r2SCAN predicts that ZnSe [P63/mmc] has a density of electronic states g(E) within roughly 0.2 eV on either side of the Fermi level of 0.077 states/eV per atom and a relative energy vs. the sphalerite-type polymorph of 332.1 meV per atom.

DD-r2SCANH predicts that SrGeSeO₆ [P312] has a calculated bandgap of 6.37 eV.

r2SCAN0 gives Ca5Bi2O2 [P4/mmm] a calculated bandgap of 2.26 eV.

PBEsol gives Sn3SiO8 [C2] a formation energy per atom of -1.68 eV atom⁻¹.

LDA+U gives MnAl₂S₂Se₂ [P1] a largest on-site spin moment of 4.507 Bohr magnetons.

PBEsol predicts that LaC₃O₆H₃ [R3m] (at the lattice parameters of LuC₃O₆H₃) has a static dielectric constant ε_0 of 8.4.

r2SCAN+rVV10 gives SrPbTeO₆ [P312] (under +4.5% shear between [0001] and [112̄0]) a strain-induced change in total energy of 3.726 meV per atom and a shear stress of 1.717 GPa.

HLE17 predicts that Pb2MgSnS4 [P2/m] has a hole eff. mass (directional harmonic avg.) of 0.151 m₀.

PET-OMat-S (machine-learned potential) gives LuVO₄ [Cmcm] a V/N of 14.8 Å3/atom. As measured, LuVO4 (I41/amd) has a volume of 12.80 Å³/atom (298 K, diffraction).

PBEsol gives W₂RuNi [P4/mmm] a ρ × λ (directional average) of 8.494 10⁻¹⁶ Ω m², a product of resistivity and electron mean free path in the ab plane of 8.181 10⁻¹⁶ Ω m², a ρ × λ parallel to the c axis of 9.198 10⁻¹⁶ Ω m² and a VRH Poisson's ratio of 0.307.

PET-MAD-S 1.6+D3(BJ) (machine-learned potential) gives Mg₃PI₃ [Pm] a formation energy per atom of -1.16 eV atom⁻¹.

r2SCAN predicts that Al3GaSb2Bi2 [Fmm2] has a crystal density of 5.490 g cm⁻³, an average nearest-neighbor distance of 2.697 Å, a cell parameter a of 8.852 Å, a length of lattice vector b of 8.853 Å, a length of lattice vector c of 12.54 Å and an average nearest-neighbor distance around Ga (CN = 4) of 2.706 Å.

rev-vdW-DF2 predicts that 2H-SnS₂ [P3̄m1] (ε = +1.6% along [112̄0], all other strain components zero) has a calculated lowest direct bandgap of 1.363 eV. When unstrained SnS2 (CdI2 type, P-3m1) is measured, the smallest direct gap is 2.88 eV (single crystal, forbidden direct transitions, optical absorption).

PBEsol predicts that Ca2N2F [C2/c] (+2% biaxial strain in the (001) plane) (remark: without LO-TO splitting) has a top zone-centre optical mode of 1253 cm-1.

HSE06 predicts that CaF2-type NiSi₂ (ε_biax = +2.25% in the (110) plane) has a density of electronic states g(E) within roughly 0.2 eV on either side of the Fermi level of 0.247 states/eV per atom, an average Fermi velocity of 7.493 10⁵ m/s, a strain-induced change in total energy of 10.99 meV per atom and an average in-plane stress (tensile positive) of 6.018 GPa.

r2SCAN gives cubic SiB₆ a wavenumber of the lowest-lying optical phonon at the Brillouin zone centre (negative if imaginary) of -268.8 cm-1.

HSE06 predicts that La₂AlGa [Pm] has a density of electronic states g(E) within roughly 0.4 eV on either side of the Fermi level of 0.755 states/eV per atom, a highest Gamma-point phonon wavenumber of the calculated cell of 272.8 cm-1 and an excess enthalpy over a mechanical mixture of Cmcm LaGa and Cmcm LaAl of -4.476 meV per atom.

HISS predicts that MgBi₄O₈ [P1̄] (ε_biax = +2% in the (001) plane) has a V/N of 15.4 Å3/atom.

PET-OMat-S (machine-learned potential) gives LaOsSi₃ [I4mm] a formation energy per atom of -0.65 eV atom⁻¹.

LDA gives Cu₂HgTiTe₄ [I4̄2m] a wavenumber of the lowest-lying optical phonon at the Brillouin zone centre (negative if imaginary) of 36.01 cm-1.

rSCAN gives CsTl₂I₃ [P3̄m1] a formation energy per atom of -1.18 eV atom⁻¹.

PBEsol predicts that Mg₂Ga₂O₅ [R3m] has a wavenumber of the lowest-lying optical phonon at the Brillouin zone centre (negative if imaginary) of 66.44 cm-1, a direction-averaged optical dielectric constant of 3.800, a polarization-averaged long-wavelength refractive index of 1.949 and a birefringence (n_e − n_o) of -0.077.

PET-OMat-S (machine-learned potential) predicts that Mg₄La₅Y₃ [I4/mmm] has a V/N of 31.7 Å3/atom.

HSE12s predicts that MgZrZn [P4/nmm] (+3.6% biaxial strain in the (001) plane, other dimensions held) has a calculated bandgap of 0.00 eV.

SevenNet-l3i5 (machine-learned potential) predicts that TaNbMo₂ [F4̄3m] (remark: without LO-TO splitting) has a top zone-centre optical mode of 176 cm-1.

SevenNet-l3i5 (machine-learned potential) predicts that CaIr₃B [Pm3̄m] has a formation energy per atom of -0.29 eV atom⁻¹.

BEEF-vdW gives Sc2InAlN4 [C2/m] (-1.6% uniaxial strain along [100]) a strain-induced change in total energy of 3.177 meV per atom and an applied uniaxial stress (σ > 0 for tension) of -5.533 GPa.

CAM-B3LYP predicts that LiO [P6̄m2] has a calculated bandgap of 7.58 eV. Experiment gives LiO (P63/mmc) an optical gap of 3.0 eV (powder, 295 K, UV/Vis diffuse reflectance).

HISS gives CuSn₄ [Ccce] (-2% uniaxial strain parallel to [010]) a V/N of 23.5 Å3/atom.

vdW-DF-cx gives LaAu₂Zn₂ [I4/mmm] a second-order elastic constant C33 of 142.7 GPa, a second-order elastic constant C44 of 33.17 GPa, a VRH Poisson's ratio of 0.381, a polycrystalline P-wave velocity of 3.433 km/s, an isotropic aggregate V_S of 1.508 km/s and a Debye temperature (elastic) of 185.2 K.

r2SCAN+rVV10 predicts that Ta₂VMnCo₂ [C2/m] (remark: doubtful) has a magnetic moment per atom of 0.51 Bohr magnetons per atom.

HSE06+D3(BJ) gives AlPSeS₂ [C2/m] a formation energy per atom of -0.57 eV atom⁻¹.